Computed values

crystal  space group  system  expt.  functional  remark  atomic volume [Å³/atom]
Pb2SSeTe2  C2/m  -  -  PBE  -  34.9
Fe6CoNi  Amm2  +0.5% (001) biaxial strain  -  PBEsol  -  11.1
rosiaite-type strontium metaantimonate  -  -  volume 14.35 Å³/atom (294 K, diffraction)  PET-OMAD-S (machine-learned potential)  -  14.6
ordered Si2.5Ge0.5C2  R3m  5 GPa  -  PBEsol  doubtful: the cell's symmetry or starting geometry may have kept it from a lower structure  11.9
BST50  P4/mmm  uniaxial [001] strain of -1%  -  rigid-ion Morse (force field)  -  12.4
Si2CGe  P-4m2  uniaxial [110] strain of +1%  -  PBE  -  15.5
rock salt silver fluoride  Fm-3m  -  volume 14.89 Å³/atom (diffraction)  PBEsol  -  14.5
InGaN2  P3m1  -  -  PBE  -  13.8
Lu2AsN2  I4/mmm  2 GPa  -  PBEsol  -  15.9
Gd2Co7-type La2Ni7  -  +1% (0001) biaxial strain  unstrained La2Ni7 (P63/mmc): volume 15.12 Å³/atom (diffraction)  PET-MAD-S 1.6 (machine-learned potential)  -  14.8
KV2O5  Pmmn  -  -  PBE+U  -  15.5
theta-Al2O3  C2/m  -  volume 9.37 Å³/atom (diffraction)  vdW-DF  -  9.9
Zn2HfSiO6  R3  -  -  PBE  -  10.5
Sr2LaTaO6  P4/mmm  -  -  PBE  -  16.5
CuZnSn4O10  Amm2  -  -  r2SCAN  -  13.1
Sc2TaNbAg4  Pmm2  -  -  r2SCAN  -  18.3